{"formula": "bct Si", "sg": "I4/mmm", "xc": "r2SCAN meta-GGA", "shear modulus (Hill average) [GPa]": 50.49, "Young's modulus (Hill average) [GPa]": 127.2, "elastic constant C11 [GPa]": 151.1, "elastic constant C12 [GPa]": 58.83, "elastic constant C13 [GPa]": 44.45, "measured": "Si (Fd-3m): shear modulus 66.2 GPa, Young's modulus 163 GPa"}
{"formula": "rhombohedral CsNaCl2", "sg": "R-3m, No. 166", "xc": "PET-OMAD-S (machine-learned potential)", "shear modulus (Hill average) [GPa]": 8.95, "Young's modulus (Hill average) [GPa]": 23.01, "elastic constant C11 [GPa]": 24.94, "elastic constant C12 [GPa]": 11.27, "elastic constant C13 [GPa]": 14.35, "elastic constant C33 [GPa]": 35.50}
{"formula": "cubic FePt", "sg": "Pm-3m, No. 221", "xc": "EAM (force field)", "remark": "not the ground state", "shear modulus (Hill average) [GPa]": 66.64, "Young's modulus (Hill average) [GPa]": 183.4, "elastic constant C11 [GPa]": 291.3, "elastic constant C12 [GPa]": 223.3, "elastic constant C44 [GPa]": 104.3, "Poisson's ratio (Hill average)": 0.376, "measured": "FePt (P4/mmm): shear modulus 90.5 GPa (293 K, electromagnetic acoustic resonance), Young's modulus 237.2 GPa (293 K, electromagnetic acoustic resonance), Poisson's ratio 0.31 (293 K, electromagnetic acoustic resonance)"}
{"formula": "hexagonal AgPtCu6", "sg": "P-6m2, No. 187", "xc": "MACE-MPA-0 (machine-learned potential)", "shear modulus (Hill average) [GPa]": 41.88, "Young's modulus (Hill average) [GPa]": 114.0, "elastic constant C11 [GPa]": 201.2, "elastic constant C12 [GPa]": 122.8, "elastic constant C13 [GPa]": 89.37, "elastic constant C33 [GPa]": 227.3}
{"formula": "rhombohedral MgZnSn2O6", "sg": "R3, No. 146", "xc": "MACE-MPA-0+D3(BJ) (machine-learned potential)", "shear modulus (Hill average) [GPa]": 63.91, "Young's modulus (Hill average) [GPa]": 169.0, "elastic constant C11 [GPa]": 283.9, "elastic constant C12 [GPa]": 134.2, "elastic constant C13 [GPa]": 95.80, "elastic constant C33 [GPa]": 227.9}
{"formula": "hexagonal ZnSc2GeO6", "sg": "P-6m2, No. 187", "xc": "MACE-MPA-0 (machine-learned potential)", "shear modulus (Hill average) [GPa]": 42.05, "Young's modulus (Hill average) [GPa]": 114.2, "elastic constant C11 [GPa]": 209.8, "elastic constant C12 [GPa]": 145.5, "elastic constant C13 [GPa]": 105.7, "elastic constant C33 [GPa]": 135.8}
{"formula": "monoclinic PtPdMg2", "sg": "C2/m, No. 12", "xc": "PET-OMAD-S (machine-learned potential)", "shear modulus (Hill average) [GPa]": 37.98, "Young's modulus (Hill average) [GPa]": 102.5, "Poisson's ratio (Hill average)": 0.350, "longitudinal speed of sound in a polycrystal [km/s]": 4.244, "transverse speed of sound in a polycrystal [km/s]": 2.039, "elastic Debye temperature [K]": 271.4}
{"formula": "trigonal ScInN2", "sg": "P-3m1, No. 164", "xc": "PET-MAD-S 1.6 (machine-learned potential)", "shear modulus (Hill average) [GPa]": 126.8, "Young's modulus (Hill average) [GPa]": 312.7, "elastic constant C11 [GPa]": 385.6, "elastic constant C12 [GPa]": 108.8, "elastic constant C13 [GPa]": 94.62, "elastic constant C33 [GPa]": 391.2}